{"formula": "Bi2MnTe4", "case": "nanosheet, biaxially strained in plane by +1.5%", "xc": "WC", "highest spin magnetic moment among all atomic sites [Bohr magnetons]": 4.298}
{"formula": "monoclinic C2N2S2Sr", "sg": "#15", "xc": "r2SCAN", "mean atomic volume [A^3/atom]": 19.2, "lab value": "volume 19.12 Å³/atom (diffraction)"}
{"formula": "Mo2S3Te", "sg": "P3m1", "xc": "GLLB-SC", "mh* (harmonic average over directions) [m₀]": 1.126}
{"formula": "CsCl-type AgLi", "xc": "PBE", "density of states N(E) averaged over approximately EF ± 0.2 eV [states/eV per atom]": 0.295, "average Fermi velocity [10⁵ m/s]": 10.09, "free-carrier plasma energy averaged over all directions [eV]": 7.365, "(ρλ)_avg over directions [10⁻¹⁶ Ω m²]": 10.12}
{"formula": "rhombohedral GeSi3", "sg": "#146", "xc": "PBE", "lattice constant a [Å]": 6.747, "lattice parameter c [Å]": 19.31, "crystal density [g/cm^3]": 3.079, "mean nearest-neighbour distance [Å]": 2.376}
{"formula": "monoclinic Pd5Pt3Si8", "sg": "#8", "xc": "PET-OMat-S (machine-learned potential)", "remark": "without LO-TO splitting", "highest phonon wavenumber at q = 0 (without LO–TO splitting) [cm^-1]": 385}
{"formula": "rhombohedral AsBaCo2O8P", "sg": "#146", "xc": "MACE-MPA-0 (machine-learned potential)", "mean atomic volume [A^3/atom]": 13.4}
{"formula": "YSc2BN4", "sg": "I4/mmm", "xc": "r2SCAN+SOC", "remark": "doubtful: it includes the strain energy of another functional's geometry", "ΔHf [eV/atom]": -1.14}